Computed values

We ran r2SCAN+rVV10 on h-BN in P63/mmc and found that its cell volume per atom is 9 Å3/atom. Experiment gives it a volume of 9.04 Å³/atom (diffraction). We ran PBE on orthorhombic W2VCrN4 in Pmm2 (-1% strain applied along the [100] axis) and found that its cell volume per atom is 9 Å3/atom.